{"compound": "CaMgSb2", "system": "(100)-cut slab, ~9 Å thick ({100} of the parent tetragonal lattice)", "method": "HISS", "EA [eV]": 3.52}
{"compound": "Cd2SiO4", "space_group": "Fddd", "system": "neutral Cd-on-Si antisite, 28-atom cell", "method": "r2SCAN+D4", "total magnetization of the cell [μB]": 2, "maximum site-projected spin moment [μB]": 0.323}
{"compound": "Mg2VI6", "space_group": "P-31m, no. 162", "method": "HSE06+D3", "calculated bandgap energy [eV]": 3.89}
{"compound": "InVO4", "space_group": "Pnc2", "system": "neutral In-on-V antisite, 24-atom cell, from the pure elements", "method": "r²SCAN", "formation energy E_f [eV]": 7.19}
{"compound": "BiCo2F9", "space_group": "P321, no. 150", "system": "substitutional O impurity at the F site (O_F) (next to 1 Co), 1 out of 27", "method": "r2SCAN+rVV10", "remark": "not the ground state; doubtful: the cells may differ in a second way, such as a distortion that only some of them made, so their differences needn't come from the stated change", "substitution energy [eV]": 1.55}
{"compound": "LiVSi2O6", "space_group": "C2/c, no. 15", "system": "(001)-oriented surface, t_film = 9.9 Å", "method": "r²SCAN", "E_surf [J m-2]": 1.40}
{"compound": "BaCu2Al", "space_group": "R-3m", "system": "(11-20) surface, 12.8 Å film", "method": "WC", "remark": "doubtful", "near-Fermi-level density of states (DOS, window half-width ≈ 0.2 eV) [states/eV per atom]": 0.770}
{"compound": "Mg2Rh", "space_group": "Cmcm", "system": "(001) surface, 13.4 Å film", "method": "PBEsol", "E_surf [J m-2]": 0.93}
{"compound": "InGa7Se6S2", "space_group": "P3m1, no. 156", "system": "substitutional Cd impurity at the In site (Cd_In), 1 out of 4", "method": "DD-RSH-CAM", "remark": "doubtful", "total magnetization of the cell [μB]": 0.500, "maximum site-projected spin moment [μB]": 0.130}
{"compound": "beta-MoGe2", "space_group": "I4/mmm", "system": "Ni substituting for Ge, 1 in 18", "method": "LDA", "near-Fermi-level density of states (DOS, window half-width ≈ 0.4 eV) [states/eV per atom]": 0.433}
{"compound": "Pd6CdGa", "space_group": "P-6m2, no. 187", "method": "PBEsol", "volume [Å³/atom]": 15.0}
{"compound": "MgHf2O5", "space_group": "Cmcm, no. 63", "system": "(001)-oriented surface, t_film = 5.2 Å", "method": "HSE06@PBE", "ionization potential [eV]": 6.69}
{"compound": "ZrSi2", "space_group": "C2/c", "system": "Sn substituting for Zr, 1 in 10", "method": "OFR2", "near-Fermi-level density of states (DOS, window half-width ≈ 0.4 eV) [states/eV per atom]": 0.256}
{"compound": "YNpH4", "space_group": "P4/mmm", "method": "PBEsol", "longitudinal sound velocity vl (polycrystalline) [km/s]": 4.259, "polycrystalline transverse sound velocity [km/s]": 2.328, "Debye characteristic temperature from elastic data [K]": 342.7}
{"compound": "WRh3", "space_group": "I4/mmm, no. 139", "system": "(100)-oriented surface, t_film = 3.8 Å", "method": "r²SCAN", "E_surf [J m-2]": 2.69}
{"compound": "MgSc2Fe", "space_group": "P4/mmm, no. 123", "method": "LDA", "remark": "doubtful", "⟨vF⟩ [10⁵ m/s]": 3.041}
{"compound": "NbW", "system": "(111)-cut slab, ca. 7 Å thick, outermost niobium exchanged for vanadium", "method": "PBEsol", "net magnetic moment μ [μ_B/atom]": 0.22}
{"compound": "MgZn3Pt6Si2", "space_group": "R3m", "method": "HSE06", "remark": "doubtful: it includes the strain energy of another functional's geometry", "formation energy referenced to the R-3m phases of Mg2Pt3Si and Zn2Pt3Si [meV atom⁻¹]": -4.804}
{"compound": "NaCl-type SnSe", "system": "(110)-oriented surface, t_film = 6.3 Å", "method": "optB88-vdW", "electron work function [eV]": 4.44, "measured": "SnSe (Pnma): work function = 3.9 eV"}
{"compound": "Zn2SiO4", "space_group": "I-42m, no. 121", "system": "(100)-oriented surface, t_film = 9.4 Å", "method": "LDA", "EA [eV]": 5.64}
{"compound": "LiAlSe2", "space_group": "Pna21, no. 33", "system": "(010)-oriented surface, t_film = 16.5 Å", "method": "HSE06", "calculated Eg^dir [eV]": 4.018, "measured": "bulk LiAlSe2 (Pna21): band gap = 3.6 eV (powder, optical band gap)"}
{"compound": "SrNi2F6", "space_group": "P-31m, no. 162", "method": "r²SCAN", "maximum site-projected spin moment [μB]": 1.757}
{"compound": "Ti2Nb2C3N", "space_group": "R-3m, no. 166", "system": "(11-20)-oriented surface, t_film = 4.6 Å", "method": "PBEsol", "near-Fermi-level density of states (DOS, window half-width ≈ 0.2 eV) [states/eV per atom]": 0.535}
{"compound": "AlBNP", "space_group": "R3m, no. 160", "system": "neutral P vacancy (V_P), 64-site supercell", "method": "rVV10", "remark": "doubtful: the moment doesn't fit the electron count, so bands are partly filled on this k-mesh", "calculated largest energy gap near the Fermi level [eV]": 0.753, "calculated electronic gap between occupied and empty levels [eV]": 0.000}
{"compound": "Ba2La4As3N2", "space_group": "I4/mmm, no. 139", "system": "(101)-oriented surface, t_film = 14.3 Å", "method": "r²SCAN", "E_surf [J m-2]": 0.70}
{"compound": "GeSi13", "space_group": "Imm2, no. 44", "system": "neutral Si vacancy (V_Si) (site 6 of 7), supercell size: 70 atoms, chemical potential limit: Ge-rich", "method": "PBEsol", "formation energy E_f [eV]": 3.03}
{"compound": "Ti2FePtSb2", "space_group": "I-42d, no. 122", "method": "r²SCAN", "volume [Å³/atom]": 18.3}
{"compound": "Sb6Se4Te5", "space_group": "C2/m", "method": "r2SCAN+D3(BJ)", "average spacing between neighboring layers [Å]": 10.21}
{"compound": "Ti2GeO6", "space_group": "P42/mnm, no. 136", "system": "(001)-oriented surface, t_film = 13.2 Å", "method": "PBEsol", "calculated Eg^dir [eV]": 1.370}
{"compound": "Mg2CuAs2O8", "space_group": "P-1, no. 2", "system": "neutral He at an interstitial site (He_i), 26-atom cell, chemical potentials of the pure elements", "method": "PBEsol", "formation energy E_f [eV]": 0.70}
{"compound": "Ti3Cu4Si4", "space_group": "Immm", "method": "PET-OMAD-S (machine-learned potential)", "GH [GPa]": 71.75, "E_Hill [GPa]": 185.0, "highest Gamma-point phonon wavenumber of the calculated cell [1/cm]": 424.4, "VRH Poisson's ratio": 0.289, "longitudinal sound velocity vl (polycrystalline) [km/s]": 6.475, "polycrystalline transverse sound velocity [km/s]": 3.527}
{"compound": "Hf6RuGa2", "space_group": "P-62m, no. 189", "system": "substitutional Pb impurity at the Ga site (Pb_Ga), 1 out of 6", "method": "r2SCAN+SOC", "near-Fermi-level density of states (DOS, window half-width ≈ 0.4 eV) [states/eV per atom]": 0.868}